Task: estimate the r2SCAN+U result for Cs2MnCl6 (No. 225).
Answer: calculated least direct gap 1.33 eV

Q: What does r2SCAN+U give for Ni2Mn3Ti3O12 (No. 146)?
A: The calculated least direct gap is 2.16 eV.

Q: What does r2SCANh give for rubidium tantalate (No. 38)?
A: The calculated least direct gap is 4.30 eV, the calculated band gap with spin-orbit coupling is 3.58 eV, the density is 7.92 g/cm³ and the energy above competing phases is 25 meV/atom.

Task: estimate the HSE06 result for K2Te5 (Cmce).
Answer: calculated least direct gap 0.60 eV

Task: estimate the HSE06 result for RbBi2F7 (Cmm2).
Answer: calculated least direct gap 5.75 eV

Task: estimate the HSE06 result for RbXeF5 (No. 63).
Answer: calculated least direct gap 5.46 eV

Task: estimate the HSEsol result for gallium orthotantalate (No. 109).
Answer: calculated least direct gap 4.02 eV, calculated band gap with spin-orbit coupling 4.01 eV, density 8.20 g/cm³ and energy above competing phases 41 meV/atom
In experiments on GaTaO4 (P2/c), the band gap is 4.61 eV (powder, diffuse reflectance).

Q: What does HSE06 give for WSI (F-43m)?
A: The calculated least direct gap is 2.08 eV.

Q: What does HSE06 give for AgCuF5 (No. 2)?
A: The calculated least direct gap is 2.15 eV.

Q: What does HSE06 give for Rb2Lu3AuO6 (No. 166)?
A: The calculated least direct gap is 3.60 eV and the density is 8.46 g/cm³.

Task: estimate the r2SCAN+U+rVV10 result for LiGaO2 (Pnma) (no spin).
Answer: calculated least direct gap 4.51 eV
Experimentally, LiGaO2 (Pna21) has a band gap of 5.6 eV (powder, optical band gap).

Task: estimate the HSE06 result for Ba2HgWO6 (Fm-3m).
Answer: calculated least direct gap 4.39 eV

Q: What does r2SCAN+D4 give for C6H3N2Br5 (No. 1) (spin polarisation off)?
A: The calculated least direct gap is 2.43 eV.

Task: estimate the HSE06 result for Sr(ClO4)2 (C2/m).
Answer: calculated least direct gap 7.63 eV

Q: What does r2SCAN+rVV10 give for KTl2PdBr5 (No. 123)?
A: The calculated least direct gap is 0.62 eV.

Task: estimate the HSE06 result for Ba2HfS4 (No. 139).
Answer: calculated least direct gap 1.83 eV

Q: What does HSE06 give for Rb2HfBr6 (No. 164)?
A: The calculated least direct gap is 4.26 eV.

Q: What does HSE06 give for Cs2TlAgCl6 (Fm-3m)?
A: The calculated least direct gap is 0.74 eV.
As measured, it has a band gap of 2.0 eV.

Q: What does HSE06 give for CsLuHfO4 (No. 13)?
A: The calculated least direct gap is 5.20 eV.

Q: What does r2SCAN give for MgAl2Se4 (P3m1)?
A: The calculated least direct gap is 0.63 eV.

Task: estimate the r2SCAN result for BeB2Se4 (No. 82).
Answer: calculated least direct gap 2.41 eV

Task: estimate the HSE06 result for Rb2SbBrCl4 (No. 1).
Answer: calculated least direct gap 4.38 eV

Task: estimate the r2SCAN result for Sr2ZrGeO6 (No. 87).
Answer: calculated least direct gap 4.92 eV

Q: What does HSE06 give for Li2FeO3 (No. 9)?
A: The calculated least direct gap is 2.18 eV and the density is 3.88 g/cm³.